Computed values

MgZn6O7 (Cm) / PBE0@PBE / calculated minimum direct band gap: 3.344 eV
zinc tin antimonide (I$\bar{4}$2d), at p = 2 GPa / r2SCANh / calculated minimum direct band gap: 0.808 eV [experiment: ZnSnSb2 (I-42d) at ambient pressure: band gap 0.4 eV]
GeSb2Se2Te2, sheet / GLLB-SC / calculated minimum direct band gap: 0.509 eV
orthorhombic ferrous disulfide, +0.8% axial strain in the [001] direction / DFT (LDA) / calculated minimum direct band gap: 1.256 eV
Ru$_2$GeSi (P2$_1$) / hybrid DFT (HSE06) (remark: doubtful: the step to a band edge, which was taken from another method's bands, may not hold here) / calculated minimum direct band gap: 0.673 eV [experiment: RuSi0.5Ge0.5 (alloy, P213): band gap 0.2 eV (electrical transport)]
Cs$_2$HfS$_3$ (P2$_1$/m), -0.75% axial strain in the [001] direction / GLLB-SC / calculated minimum direct band gap: 3.059 eV
HgCdSe$_2$ (P3m1) / PBE0 / calculated minimum direct band gap: 1.304 eV
Cs2Sc2SO3 (R-3m), on the lattice of Cs2Al2SO3 / DFT (PBE) / calculated minimum direct band gap: 4.002 eV
Sr$_2$HfSnO$_6$ (C2/m) / DFT (PBEsol) / calculated minimum direct band gap: 3.821 eV
cubic perovskite lanthanum aluminium oxide, under uniaxial strain of +3% in the [110] direction, other dimensions fixed / GW (G0W0 from PBE) / calculated minimum direct band gap: 4.621 eV [experiment: unstrained LaAlO3 (R-3c): band gap 5.6 eV (single crystal, optical measurement)]
MgCdS$_2$ (R3m), -2% isotropic strain within the (0001) plane / HSE06@PBE / calculated minimum direct band gap: 2.889 eV
body-centered tetragonal zinc monoxide / GW (G0W0 from PBE) / calculated minimum direct band gap: 1.889 eV [experiment: ZnO (P63mc): band gap 3.44 eV (0 K)]
NaLi$_5$P$_2$ (P3m1) / HSE06@PBE / calculated minimum direct band gap: 2.441 eV
CdZn$_3$S$_2$Se$_2$ (P3m1), -3.6% (0001) biaxial strain, out-of-plane dimension fixed / HSE06@PBE / calculated minimum direct band gap: 1.604 eV
ZnCdW$_2$O$_8$ (P2), +1.6% axial strain in the [100] direction / HSE06@PBE / calculated minimum direct band gap: 4.814 eV
vacancy-ordered double perovskite rubidium hexachlorostannate(IV) / DFT (PBE) / calculated minimum direct band gap: 2.537 eV [experiment: optical gap 4.42 eV (powder, diffuse reflectance)]
Ge$_2$Bi$_2$Te$_5$ (Cm) / DFT (PBE) / calculated minimum direct band gap: 0.367 eV
HfSnO$_4$ (Pmma), -1.5% isotropic strain within the (100) plane / PBEsol0 / calculated minimum direct band gap: 5.649 eV
Ge$_2$CO$_2$ (I$\bar{4}$m2) / PBE0 / calculated minimum direct band gap: 3.546 eV
SrBaZr$_2$O$_6$ (P4/mmm), +1.5% axial strain in the [100] direction / PBE0@PBE / calculated minimum direct band gap: 6.083 eV
Sr$_2$BiTaO$_6$ (R$\bar{3}$) / DFT (r2SCAN) / calculated minimum direct band gap: 2.729 eV
chalcopyrite CGSe (I$\bar{4}$2d), at p = 4 GPa / hybrid DFT (HSE06) / calculated minimum direct band gap: 1.399 eV [experiment: CuGaSe2 (I-42d) at ambient pressure: band gap 1.6 eV]
AlBP$_2$ (P3m1), -1% isotropic strain within the (0001) plane / DFT (r2SCAN) / calculated minimum direct band gap: 1.293 eV
Zn$_7$SSe$_6$ (Imm2) / PBE0 / calculated minimum direct band gap: 3.181 eV